Cu2TiSe3 (space group C2/m, monoclinic) was studied in HSE06 hybrid DFT, where its calculated direct gap Eg,dir equals 1.074 eV. ordered Cd0.25Hg0.25Zn0.5Se (space group P-42m, tetragonal) was studied in PET-MAD-S 1.6 (machine-learned potential), where its average volume per atom equals 26 Å^3/atom. Within N12, Ba2CaTe3 (space group P-3m1, trigonal) (remark: without LO-TO splitting) is found to have a highest-frequency Γ mode without LO–TO splitting of 178 1/cm. ordered BaSr0.5Ca3.5Mg (space group I4mm, tetragonal) was studied in DFT (PBEsol), where its electronic DOS in a window of about ±0.4 eV centered on the Fermi energy equals 1.267 states/eV per atom, its GH equals 8.41 GPa, its polycrystalline Young's modulus (Hill) equals 21.57 GPa, its highest phonon frequency at q = 0 for the cell used in the calculation equals 190.4 1/cm, its excess enthalpy over a mechanical mixture of P4/mmm BaCa4Mg and P4/mmm BaSr4Mg equals 4.125 meV/atom and its Poisson's ratio (Hill) equals 0.282. Within r2SCAN-L, HfTaN (space group Cmmm, orthorhombic) is found to have an average volume per atom of 14 Å^3/atom. Within r2SCAN meta-GGA, orthorhombic SrCuO2 (biaxial ε∥ = -2%, (010) plane) (remark: without LO-TO splitting) is found to have a highest-frequency Γ mode without LO–TO splitting of 614 1/cm. Experimentally, unstrained SrCuO2 (Cmcm) has a highest zone-centre phonon of 580 cm⁻¹ (single crystal, polarized far-infrared reflectivity fit). KBrF (space group I4/mmm, tetragonal) was studied in DFT (PBEsol), where its calculated energy band gap equals 1.9 eV. PbCdSn2Se4 (space group P2/m, monoclinic) (under uniaxial strain of +0.75% in the [100] direction) was studied in r2SCAN meta-GGA, where its cell parameter a equals 7.356 Å, its b-axis length equals 4.228 Å, its c-axis length equals 7.327 Å, its D_calc equals 6.750 g/cc, its mean nearest-neighbour distance equals 2.962 Å and its distance from tin to the closest atom in its first coordination shell equals 2.960 Å. Within LDA+SOC, Mg2LiAlSe4 (space group Cm, monoclinic) (remark: doubtful: it includes the strain energy of another functional's geometry) is found to have a formation energy of -1.1 eV/atom. Within DFT-LDA, vanadium digermanide (space group I4/mmm, tetragonal) is found to have a frequency of the lowest Γ-point optical mode (negative values denote imaginary frequencies) of 174.6 1/cm. La2YCu3O6 (space group C2/m, monoclinic) was studied in r2SCAN meta-GGA (remark: doubtful), where its conduction-band effective mass equals 0.74 mₑ. HfTaNbMo3 (space group Cmm2, orthorhombic) (lattice fixed to that of TiTaNbMo3) was studied in HSE03, where its calculated energy band gap equals 0.0 eV. BaCdSe2O6 (space group R-3, rhombohedral) (lattice fixed to that of BaSrSe2O6) was studied in r2SCAN meta-GGA, where its frequency of the lowest Γ-point optical mode (negative values denote imaginary frequencies) equals 33.28 1/cm. ordered Mg0.8Hg0.2O (space group I4/m, tetragonal) was studied in DFT (PBEsol), where its formation energy equals -2.2 eV/atom. ordered Hf0.5Zr1.5Ga (space group Fmm2, orthorhombic) was studied in MACE-MPA-0 (machine-learned potential) (remark: without LO-TO splitting), where its highest-frequency Γ mode without LO–TO splitting equals 170 1/cm. TaPd2Ni (space group P4/mmm, tetragonal) was studied in HSE06 hybrid DFT (remark: without LO-TO splitting), where its highest-frequency Γ mode without LO–TO splitting equals 224 1/cm. Within r2SCAN+rVV10, Zr2SSe3 (space group P-1) is found to have an average volume per atom of 26 Å^3/atom. Rb2HgBr3Cl (space group Cm, monoclinic) (lattice fixed to that of K2HgBr3Cl) was studied in RS-DDH, where its calculated direct gap Eg,dir equals 4.736 eV. Within DFT (PBEsol), Al3BP3Sb (space group P3m1, trigonal) is found to have an electronic DOS in a window of about ±0.2 eV centered on the Fermi energy of 0.159 states/eV per atom. Cs2ZnF5 (space group P4/mmm, tetragonal) (biaxial ε∥ = -2%, (001) plane) was studied in HSE06 hybrid DFT, where its calculated energy band gap equals 0.0 eV. Within r2SCAN+D3(BJ), PtNiSe4 (space group C2/m) is found to have an average distance from the Se site to its 3 nearest neighbors of 2.453 Å. CuAu-ordered copper aluminum sulfide was studied in PET-MAD-S 1.6+D3(BJ) (machine-learned potential), where its average volume per atom equals 18 Å^3/atom. Experiment gives CuAlS2 (I-42d) a volume of 18.57 Å³/atom (diffraction). Within PBEsol+DMFT, TiIrAl2 (space group Cmmm, orthorhombic) is found to have a long-time d-shell moment in the paramagnet (maximum over sites) of 0.391 μB, a maximum short-time (τ = 0) d-shell moment of 1.671 μB and an effective mass enhancement of 1.292. HfSnS2 (space group R-3m, rhombohedral) was studied in HISS, where its electronic DOS in a window of about ±0.2 eV centered on the Fermi energy equals 0.384 states/eV per atom and its ⟨vF⟩ equals 7.880 10⁵ m/s. ordered Mg0.75Zn0.25O (space group Pm-3m, cubic) (pressure: 5 GPa) was studied in HSE06 hybrid DFT, where its calculated direct gap Eg,dir equals 5.541 eV. K4H2ClBr (space group P2/m, monoclinic) (biaxial ε∥ = -1.5%, (001) plane) was studied in DD-RSH-CAM, where its calculated direct gap Eg,dir equals 6.741 eV. Within r2SCAN meta-GGA, rhombohedral lanthanum aluminum oxide (biaxial ε∥ = -3%, (0001) plane) is found to have an elastic strain energy of 29.93 meV/atom and a mean in-plane stress σ∥ (positive = tensile) of -15.41 GPa. Ca2Mg3Au (space group R-3m, rhombohedral) was studied in r2SCAN+SOC (remark: doubtful), where its electronic DOS in a window of about ±0.2 eV centered on the Fermi energy equals 0.606 states/eV per atom. PdSn2 (space group Fm-3m, cubic) was studied in rSCAN, where its formation energy equals -0.3 eV/atom. In experiments on PdSn2 (I41/acd), the formation enthalpy is -150 kJ/mol (at 300 K, by direct drop calorimetry). Rb2NaAgTiSe4 (space group C222, orthorhombic) was studied in LAK, where its calculated direct gap Eg,dir equals 1.754 eV. Within HISS, orthorhombic zinc silicon nitride (space group Pna2_1, orthorhombic) (biaxial ε∥ = +1%, (001) plane) is found to have a calculated energy band gap of 5.6 eV. In5NAs3Sb (space group R3m, rhombohedral) (pressure: 2 GPa) was studied in optB88-vdW, where its electronic DOS in a window of about ±0.2 eV centered on the Fermi energy equals 0.098 states/eV per atom.